trigonal Y2Ge2O5 (P-3m1, no. 164) | DFT-PBE (remark: doubtful: it includes the strain energy of another functional's geometry) | formation energy -2.1 eV per atom
cubic perovskite SrRuO3 | DFT-PBEsol (remark: doubtful) | volume 12 Å³ per atom [expt.: SrRuO3 (Pnma): volume 12.08 Å³/atom (diffraction)]
tetragonal InSc2AlN4 (P-4m2, no. 115) | DFT-PBE | lattice constant a 3.423 Å | lattice constant c 9.495 Å | density 4.295 g/cm³ | mean distance to the nearest neighbour 2.057 Å | shortest distance from Al to its first shell of neighbours 1.967 Å | longest distance from Al to its first shell of neighbours 1.967 Å
rhombohedral ordered Mg0.5Zn0.5Se (R3m, no. 160) | DFT-PBEsol (remark: without LO-TO splitting) | highest zone-center phonon frequency 294 cm⁻¹